{"compound": "In4B4P2SbAs5", "space_group": "I-42m, tetragonal", "method": "hybrid DFT (HSE06)", "remark": "doubtful: it includes the strain energy of another functional's geometry", "formation energy per atom [eV atom⁻¹]": 0.08}
{"compound": "W7Cr6", "space_group": "R-3m, rhombohedral", "method": "MACE-MPA-0 (machine-learned potential)", "formation energy per atom [eV atom⁻¹]": 0.08}
{"compound": "AuSn4", "space_group": "I41/a, tetragonal", "method": "DFT-PBEsol", "formation energy per atom [eV atom⁻¹]": -0.08, "experiment": "AuSn4 (phase not stated): formation enthalpy -9.25 kcal/mol (298.15 K)"}
{"compound": "CoNiB2", "space_group": "Pmc21", "method": "DFT-PBEsol", "formation energy per atom [eV atom⁻¹]": -0.38}
{"compound": "SnPb2Cd2S5", "space_group": "Cm", "method": "DFT-PBEsol", "formation energy per atom [eV atom⁻¹]": -0.51}
{"compound": "ordered Mn2Co3Si0.5Ge0.5", "space_group": "Amm2, orthorhombic", "method": "SevenNet-l3i5 (machine-learned potential)", "formation energy per atom [eV atom⁻¹]": -0.18}
{"compound": "CaBSi", "space_group": "P-6m2, hexagonal", "method": "DFT-PBEsol", "formation energy per atom [eV atom⁻¹]": -0.41}
{"compound": "SrMg5Se6", "space_group": "C2/m, monoclinic", "method": "PET-OMAD-S (machine-learned potential)", "formation energy per atom [eV atom⁻¹]": -1.37}
{"compound": "Mn2IrSi", "space_group": "F-43m", "method": "SevenNet-l3i5 (machine-learned potential)", "formation energy per atom [eV atom⁻¹]": -0.43}
{"compound": "MnSn4Te5", "space_group": "I4, tetragonal", "method": "revTPSS", "remark": "doubtful: it includes the strain energy of another functional's geometry", "formation energy per atom [eV atom⁻¹]": -0.26}
{"compound": "Fe3PtPd2", "space_group": "Pmmm, orthorhombic", "method": "BEEF-vdW", "remark": "doubtful: it includes the strain energy of another functional's geometry", "formation energy per atom [eV atom⁻¹]": -0.08}
{"compound": "MnCr3Pt12", "space_group": "Im-3m, cubic", "method": "DFT (LDA)", "formation energy per atom [eV atom⁻¹]": -0.20}
{"compound": "TaMoNiAl", "space_group": "F-43m, cubic", "method": "DFT (LDA)", "remark": "doubtful: it includes the strain energy of another functional's geometry", "formation energy per atom [eV atom⁻¹]": -0.14}
{"compound": "TiSnSb", "space_group": "Fddd, orthorhombic", "method": "r2SCAN+D3(BJ)-ATM", "formation energy per atom [eV atom⁻¹]": -0.37}
{"compound": "TaNi4Al5", "space_group": "P4/mmm, tetragonal", "method": "SevenNet-l3i5 (machine-learned potential)", "formation energy per atom [eV atom⁻¹]": -0.59}
{"compound": "Ru2SbAsS2", "space_group": "P21, monoclinic", "method": "PET-OMAD-S (machine-learned potential)", "formation energy per atom [eV atom⁻¹]": -0.51}
{"compound": "TiNbGe2Si2", "space_group": "C2, monoclinic", "method": "r2SCAN+rVV10", "remark": "doubtful: it includes the strain energy of another functional's geometry", "formation energy per atom [eV atom⁻¹]": -0.44}
{"compound": "FeRu2B3", "space_group": "R32", "method": "DFT-PBEsol", "formation energy per atom [eV atom⁻¹]": -0.29}
{"compound": "Zr2WGe2", "space_group": "P4/mbm, tetragonal", "method": "DFT (r2SCAN)", "formation energy per atom [eV atom⁻¹]": -0.65}
{"compound": "ordered YSc2Al0.5In1.5N5", "space_group": "C2, monoclinic", "method": "DFT (r2SCAN)", "formation energy per atom [eV atom⁻¹]": -1.35}
{"compound": "Au2AgIn", "space_group": "I-4m2, tetragonal", "method": "PET-OMAD-S (machine-learned potential)", "formation energy per atom [eV atom⁻¹]": -0.13}
{"compound": "calcium zirconium oxide", "space_group": "R3c, rhombohedral", "method": "DFT (r2SCAN)", "formation energy per atom [eV atom⁻¹]": -3.63, "experiment": "CaZrO3 (Pnma): formation enthalpy -1767 kJ/mol, or -3.662 eV/atom (298 K, Kubaschewski's thermochemical tables)"}
{"compound": "Rh2Pt", "space_group": "Pnma, orthorhombic", "method": "DFT (r2SCAN)", "formation energy per atom [eV atom⁻¹]": -0.02}
{"compound": "ScGaAl8N10", "space_group": "C2/m", "method": "DFT (LDA)", "remark": "doubtful: it includes the strain energy of another functional's geometry", "formation energy per atom [eV atom⁻¹]": -1.50}
{"compound": "BaCa2Br6", "space_group": "P-31m", "method": "WC", "remark": "doubtful: it includes the strain energy of another functional's geometry", "formation energy per atom [eV atom⁻¹]": -2.22}
{"compound": "Ti2Pd2In", "space_group": "P4/mbm, tetragonal", "method": "SOGGA", "remark": "doubtful: it includes the strain energy of another functional's geometry", "formation energy per atom [eV atom⁻¹]": -0.52}
{"compound": "HfZrPd4In2", "space_group": "P-6m2", "method": "DFT (r2SCAN)", "formation energy per atom [eV atom⁻¹]": -0.68}
{"compound": "Hf2Au2In", "space_group": "P42/mnm", "method": "DFT (r2SCAN)", "formation energy per atom [eV atom⁻¹]": -0.52}
{"compound": "ordered ScAgTiSe2.5S1.5", "space_group": "Cm, monoclinic", "method": "DFT (r2SCAN)", "formation energy per atom [eV atom⁻¹]": -1.34}
{"compound": "IrNiSe4", "space_group": "C2/m, monoclinic", "system": "2D sheet, 1 layer", "method": "HSE06+D3(BJ)", "remark": "doubtful: it includes the strain energy of another functional's geometry", "formation energy per atom [eV atom⁻¹]": -0.12}
{"compound": "BaCa2La3Ge3Sn3", "space_group": "C2", "method": "hybrid DFT (HSE06)", "remark": "doubtful: it includes the strain energy of another functional's geometry", "formation energy per atom [eV atom⁻¹]": -0.74}
{"compound": "CdHg4ZnS6", "space_group": "Cm", "method": "DFT-PBEsol", "formation energy per atom [eV atom⁻¹]": -0.37}